DFT results

At the PBEsol+D3(BJ) level, substitutional Sr on the La site (Sr_{La}) in LaLuO2S in P3m1 ((0001) biaxial strain ε_∥ = +1.5% (ordered-cell indexing), 1 of 7 sublattice sites) shows a calculated widest gap near the Fermi level of 2.609 eV and a calculated gap between filled and empty levels of 0.000 eV.
According to HSE, a neutral native S interstitial (S_{i}) in MoS4W in P-3m1 (simulation box of 48 atoms) has a calculated widest gap near the Fermi level of 0.786 eV and a calculated gap between filled and empty levels of 0.786 eV. In experiments on undoped MoS4W (alloy, P63/mmc), the band gap is 1.4 eV (photoluminescence at ambient conditions).
At the r²SCAN+D3(BJ) level, I substituting for S (next to 3 Hf) in HfSnS2Se2 in P3m1 (1 in 8) shows a calculated widest gap near the Fermi level of 0.891 eV and a calculated gap between filled and empty levels of 0.000 eV.
According to GGA-PBE, B substituting for Si (site 2 of 3) in GeSi5C5Sn in R3 (1 in 10) has a calculated widest gap near the Fermi level of 1.381 eV and a calculated gap between filled and empty levels of 0.000 eV.
At the DFT-LDA level, a neutral Ca-on-Mg antisite (Ca_{Mg}) in CaMg3O8 in R-3 (simulation box of 24 atoms) shows a calculated widest gap near the Fermi level of 3.133 eV and a calculated gap between filled and empty levels of 3.133 eV.
According to PBE+D3(BJ), wurtzite CdSe in P63mc has a calculated widest gap near the Fermi level of 0.656 eV and a calculated gap between filled and empty levels of 0.656 eV. Experimentally, it has a band gap of 1.74 eV (300 K).
According to r²SCAN, MoO12W3 in Amm2 has a calculated widest gap near the Fermi level of 0.651 eV and a calculated gap between filled and empty levels of 0.651 eV.
At the HSE06@PBE level, a neutral missing S atom (v_{S}) (site 1 of 2) in 3R-MoS2 (biaxially strained by +1.5% in the (0001) plane, cell of 36 atoms) (remark: doubtful) shows a calculated widest gap near the Fermi level of 0.707 eV.